[PET-MAD-S 1.6 (machine-learned potential)] Al₂GaB₂Sb₅ (R3m, no. 160): shear modulus (Hill average) = 38.69 GPa, Young's modulus (Hill average) = 96.43 GPa, elastic constant C11 = 114.0 GPa, elastic constant C12 = 34.09 GPa, elastic constant C13 = 32.42 GPa, elastic constant C33 = 147.0 GPa
[DFT-PBEsol] BaY2FeO6 (R-3) (remark: doubtful): formation energy = -2.63 eV per atom
[PBEsol+DMFT] RhN2 (Pnnm): largest lasting moment of a d shell in the paramagnet = 0.112 μB, largest instantaneous moment of a d shell = 1.257 μB, mass enhancement of the quasiparticles = 1.096
[DFT-PBEsol] SrPd2GeP (I4mm): formation energy = -0.82 eV per atom
[rVV10] laitakarite (Bi₄Se₃), uniaxial strain ε = -1.2% along [112̄0]: energy relative to the unstrained cell = 0.494 meV/atom, uniaxial stress, positive in tension = -0.479 GPa
[DFT-HSE06] Al₄Ni₆Rh₃Ag₃ (Cm, no. 8) (remark: doubtful: it includes the strain energy of another functional's geometry): formation energy = -0.26 eV per atom
[DFT-PBEsol] PbGe₅ (P2₁/m, no. 11): formation energy = 0.12 eV per atom
[MACE-MPA-0 (machine-learned potential)] Zn₄MgSe₂Te₃ (R3m, no. 160) (remark: without LO-TO splitting): highest zone-center phonon frequency = 270 cm⁻¹
[r²SCAN+rVV10] Al₄Ni₂PtW (R3m, no. 160), uniaxial strain ε = +0.75% along [112̄0]: volume = 13.2 Å³ per atom
[DFT (LDA)] MoNbZr₂S₈ (Imm2, no. 44): density of states within about 0.4 eV of the Fermi level = 0.366 states/eV per atom
[DFT-PBEsol] Gd2CoAl4Pb2 (I4/mmm): formation energy = -0.46 eV per atom
[DFT-r2SCAN] Sn₂Rh (I4/mcm, no. 140), under biaxial strain of -2% in the (110) plane: volume = 19.3 Å³ per atom [experiment: unstrained Sn2Rh (I4/mcm): volume 19.37 Å³/atom (diffraction)]
[DFT (LDA)] GaNb₂ (I4/mmm, no. 139): volume = 16.3 Å³ per atom
[DFT-r2SCAN] PbFCl-type NdSF: largest spin moment on one atom = 2.711 μB
[rSCAN] Hf2Al (I4/mmm) (remark: doubtful: it includes the strain energy of another functional's geometry): formation energy = -0.28 eV per atom
[DFT-r2SCAN] 21R-SiC (R3m, no. 160), under 8 GPa: lattice constant a = 3.044 Å, lattice constant c = 52.27 Å, density = 3.333 g/cm³, mean distance to the nearest neighbour = 1.864 Å, shortest distance from C to its first shell of neighbours = 1.863 Å, longest distance from C to its first shell of neighbours = 1.872 Å [experiment: SiC (21R, R3m) at ambient pressure: a = 3.073, c = 52.78 Å; SiC (4H, P63mc) at ambient pressure: density 3.21 g/cm³]
[SevenNet-l3i5 (machine-learned potential)] Cu₂Cd₃O₅ (Immm, no. 71): formation energy = -0.75 eV per atom
[DFT-HSE06] In₃Co₄Mn (R3̄m, no. 166): density of states within about 0.2 eV of the Fermi level = 0.518 states/eV per atom, spin polarisation near the Fermi level = -52.68 %, largest spin moment on one atom = 3.883 μB
[DFT-r2SCAN] HgAt₂ (I4̄2d, no. 122): volume = 45.9 Å³ per atom
[PET-OMAD-S (machine-learned potential)] PbZn₄Cu₅ (P4/mmm, no. 123): formation energy = 0.01 eV per atom
[DFT-r2SCAN] rhombohedral MoLu₆O₁₂, uniaxial strain ε = -2% along [0001] (remark: doubtful): hole mass (harmonic mean over directions) = 2.124 m_e
[PET-OMat-S (machine-learned potential)] PtPdTm₂P₂ (P4̄m2, no. 115): elastic constant C44 = 39.91 GPa, Poisson's ratio (Hill average) = 0.350, longitudinal speed of sound in a polycrystal = 3.919 km/s, transverse speed of sound in a polycrystal = 1.882 km/s, elastic Debye temperature = 231.8 K
[LC-ωPBE] ZnCd₆MgS₈ (P4̄2m, no. 111): theoretical band gap = 7.47 eV
[SevenNet-l3i5 (machine-learned potential)] HgCu₂SiSeS₂Te (Cm, no. 8), uniaxial strain ε = +1% along [001]: volume = 22.9 Å³ per atom
[HISS] Co₃Ni₂Mn (C2/m, no. 12): density of states within about 0.2 eV of the Fermi level = 0.255 states/eV per atom, spin polarisation near the Fermi level = -23.44 %, largest spin moment on one atom = 3.868 μB
[DFT-r2SCAN] AlAgPdHf (F4̄3m, no. 216): elastic constant C44 = 56.99 GPa, Poisson's ratio (Hill average) = 0.409
[DFT-r2SCAN] VNbTi₂O₈ (P2/m, no. 10): volume = 10.8 Å³ per atom
[MACE-MPA-0 (machine-learned potential)] Sn₄PtPd₂ (C2/m, no. 12): formation energy = -0.46 eV per atom
[DFT (LDA)] HfZrO6 (Pm) (remark: doubtful): mean electron effective mass = 1.04 electron masses
[DFT-r2SCAN] CoNi2 (C2/m), -3% uniaxial strain along [010]: density of states within about 0.2 eV of the Fermi level = 0.846 states/eV per atom, spin polarisation near the Fermi level = -68.75 %, largest spin moment on one atom = 1.897 μB
[MACE-MPA-0 (machine-learned potential)] MgSiB₄ (Cmmm, no. 65): transverse speed of sound in a polycrystal = 4.966 km/s, elastic Debye temperature = 796.4 K
[SevenNet-l3i5 (machine-learned potential)] MoBiN₃ (Ama2, no. 40), +2% uniaxial deformation along [100], cell otherwise fixed: energy relative to the unstrained cell = 4.196 meV/atom, uniaxial stress, positive in tension = 4.096 GPa